1. BaCa3Se4 (P4/mmm), at 6 GPa: DFT (r2SCAN) volume per atom 26.3 Å^3/atom
2. HfTi2Ir9 (P-3m1, no. 164): DFT (r2SCAN) volume per atom 14.7 Å^3/atom
3. Nb2In (I4/mmm): WC volume per atom 18.9 Å^3/atom
4. ordered AgGa0.5Al0.5O2 (I-4, no. 82): SevenNet-0 (machine-learned potential) volume per atom 13.6 Å^3/atom
5. Al3NP2 (P3m1, no. 156), -3% isotropic strain within the (0001) plane: hybrid DFT (HSE06) volume per atom 16.0 Å^3/atom
6. ordered BaSrTiTe3.5Se0.5 (P1, no. 1), under 2 GPa: MACE-MPA-0+D3(BJ) (machine-learned potential) volume per atom 32.4 Å^3/atom
7. BiSbTe3 (P2/m, no. 10), under 1.5 GPa: rVV10 volume per atom 33.9 Å^3/atom
8. FeC2N2SeS (Cm, no. 8): r2SCAN+rVV10 (remark: not the ground state) volume per atom 17.3 Å^3/atom
9. Mo2In3Sb (Fmm2, no. 42): HISS volume per atom 21.0 Å^3/atom
10. Fe2CoPd2Ni (P4mm, no. 99): hybrid DFT (HSE06) volume per atom 13.3 Å^3/atom
11. RbLiZnO2 (I-4m2, no. 119): DFT (r2SCAN) volume per atom 14.0 Å^3/atom
12. ordered LaZnAs0.75P0.25 (Imm2, no. 44): PET-OMat-S (machine-learned potential) volume per atom 22.4 Å^3/atom
13. Hf3ZrCN3 (Pmmm, no. 47): DFT (PBEsol) volume per atom 11.7 Å^3/atom
14. Ge4SnSSe4 (R3m): DFT (r2SCAN) volume per atom 24.2 Å^3/atom
15. Cl3F (Cmc21, no. 36), under 4 GPa: DFT-LDA volume per atom 17.3 Å^3/atom
16. Lu2C3N6 (R-3c, no. 167): DFT (PBEsol) volume per atom 15.1 Å^3/atom [experimental value: volume 15.13 Å³/atom (293 K, diffraction)]
17. Sr4SeSBr4 (C2/m, no. 12): DFT-LDA volume per atom 31.1 Å^3/atom
18. ordered GaP0.2As0.8 (I-4, no. 82): HISS volume per atom 21.9 Å^3/atom
19. Sn3S2Se4 (Cm): r2SCAN+D3(BJ) volume per atom 25.2 Å^3/atom
20. Sc3CuO (Pm-3m): DFT (r2SCAN) volume per atom 16.1 Å^3/atom
21. ordered Cs0.5K0.5HS (Pm, no. 6), +2% isotropic strain within the (100) plane: DFT (PBEsol) volume per atom 26.8 Å^3/atom
22. ordered Ga0.2Al0.8P0.4As0.6 (I-4m2, no. 119): GFN1-xTB (tight binding) volume per atom 21.8 Å^3/atom
23. Ba2As (I4/mmm, no. 139): PET-MAD-S 1.6 (machine-learned potential) volume per atom 37.9 Å^3/atom [experimental value: volume 38.07 Å³/atom (diffraction)]
24. Cu2HgGeS2Te2 (Fmm2, no. 42), +0.8% isotropic strain within the (010) plane: DFT (PBEsol) volume per atom 23.8 Å^3/atom
25. ScAs3Se6 (R3m, no. 160): DFT-LDA volume per atom 22.4 Å^3/atom
26. SnGe3Si6 (Imm2): PET-MAD-S 1.6 (machine-learned potential) volume per atom 22.2 Å^3/atom
27. ordered Ga0.5Al0.5As0.25P0.5Sb0.25 (Cmm2, no. 35): hybrid DFT (HSE06) volume per atom 23.1 Å^3/atom
28. VCrRu2 (P4/mmm, no. 123): PET-OMat-S (machine-learned potential) volume per atom 13.5 Å^3/atom
29. ordered Si0.5Sn0.5 (Pmma, no. 51): DFT (r2SCAN) volume per atom 27.0 Å^3/atom
30. Au2In7Sn (P1): DFT (r2SCAN) volume per atom 25.0 Å^3/atom
31. HgGaTeI (P3m1, no. 156): rVV10 volume per atom 34.6 Å^3/atom
32. Ni3Si (P63/mmc, no. 194): GFN1-xTB (tight binding) volume per atom 12.6 Å^3/atom